Simulation summary

Crystal, Space group, Functional, Volume [Å³/atom], experiment
Al3In2Sb5, "R3m, rhombohedral", DFT (PBE), 32.5, -
ZrHfN2, "I41/amd, tetragonal", PET-OMAD-S (machine-learned potential), 11.6, -
Al2In, "P-3m1, trigonal", DFT (PBE), 20.3, -
RbGeBrI2, Cm, DFT (PBEsol), 37.5, -
δ′-NbN, P63/mmc, PET-MAD-S 1.6 (machine-learned potential), 10.7, volume = 10.55 Å³/atom (diffraction)
ZnCd3Te2Se2, "Amm2, orthorhombic", PET-OMAD-S+D3(BJ) (machine-learned potential), 28.5, -
Hf2SrBaO6, "Amm2, orthorhombic", MACE-MPA-0 (machine-learned potential), 14.5, -
Ti2SnHfO8, "C2, monoclinic", SevenNet-0+D3(BJ) (machine-learned potential), 10.6, -